LiInS2 in P3m1; MACE-MPA-0 (machine-learned potential); frequency of the lowest Γ-point optical mode (negative values denote imaginary frequencies) 59.26 cm⁻¹
hafnium germanate in P-4m2, at 3 GPa; GW (G₀W₀@PBEsol); theoretical electronic band gap 2.6 eV
simple cubic tin, at 0.5 GPa; r2SCAN meta-GGA; density of states at the Fermi level 0.540 states/eV per atom; Voigt–Reuss–Hill shear modulus 17.24 GPa; E_Hill 46.93 GPa; C11 129.4 GPa; C12 20.03 GPa; C44 5.85 GPa; vs observed: Sn (I41/amd) at ambient pressure: Young's modulus = 44.3 GPa (tensile); Sn (β (tetragonal), I41/amd) at ambient pressure: shear modulus = 20.6 GPa
WMoS2Se2 in Cm, (100) plane strained biaxially by +0.5%; DFT-LDA; theoretical lowest direct bandgap 1.128 eV; vs observed: WMoS2Se2 (alloy, P63/mmc): optical gap = 1.74 eV (nanostructure, UV-Vis absorbance)
indium monosulfide, freestanding sheet, in-plane uniaxial ε = -0.75%, ⊥ shortest lattice translation; TPSS; CBM depth below vacuum 4.3 eV
WMo2 in P-3m1; PET-OMAD-S (machine-learned potential) (remark: without LO-TO splitting); top zone-centre optical mode 232 cm⁻¹
NdFe3B4 in Pm; DFT (PBE); mass density 7.023 g/cc; avg. NN distance rNN 1.990 Å; cell length a 4.192 Å; cell length b 3.047 Å; c lattice constant 6.573 Å; β angle of the conventional unit cell 90.58 degrees
FeCo2PdNi4 in P-4m2; DFT (PBEsol); mass density 9.606 g/cc; avg. NN distance rNN 2.470 Å; cell length a 3.557 Å; c lattice constant 7.034 Å; mean distance d_avg of the 12 nearest atoms from the Pd site 2.537 Å
SnZnS2 in R-3m; HSE06 hybrid DFT; theoretical electronic band gap 1.7 eV
InAu7O4 in C2/m; DFT (PBEsol); mean distance d_avg of the 2 nearest atoms from the Au site 2.034 Å
Mg2InAl3O8 in Cm; HSE06@PBE; theoretical lowest direct bandgap 4.822 eV
ZrSnTe4, sheet, +3.2% biaxial strain in its plane; DFT (PBEsol); avg. NN distance rNN 2.914 Å; vertical distance between the top and bottom atoms 3.463 Å; minimum distance from Te to its nearest neighbors 2.903 Å; distance from tellurium to the furthest atom in its first coordination sphere 3.056 Å
HfW2MoN4 in P-3m1, (11-20) plane strained biaxially by +1.2%; PET-MAD-S 1.6 (machine-learned potential); elastic strain energy 5.265 meV per atom; mean in-plane stress σ∥ (positive = tensile) 6.923 GPa
Fe6PtNi in P-6m2; BLYP; N(E) within ~0.2 eV of EF 1.511 states/eV per atom; spin polarization near the Fermi level 51.03 %; largest local magnetic moment (spin contribution) 1.398 μB
Na5Cl4I in P4/mmm; PET-OMAD-S (machine-learned potential); atomic volume 25 Å^3/atom
aluminum nitride in F-43m; DFT (PBE); Voigt–Reuss–Hill shear modulus 121.2 GPa; E_Hill 300.8 GPa; C11 282.3 GPa; C12 148.7 GPa; C44 180.6 GPa; vs observed: AlN (P63mc): shear modulus = 127 GPa (typical polycrystalline ceramic, density 3.23 g/cm3), Young's modulus = 340 GPa